HfS₂ (hafnium(IV) sulfide) [P3̄m1, #164], at the lattice parameters of HfSe₂ by rev-vdW-DF2 (remark: without LO-TO splitting) → highest zone-center phonon 303 cm-1 [measured: unstrained HfS2 (P-3m1): highest zone-centre phonon = 338 cm⁻¹ (Raman at room temperature)]
Mn2RuSn [F-43m], spins parallel by r2SCAN → volume 15.7 Å³/atom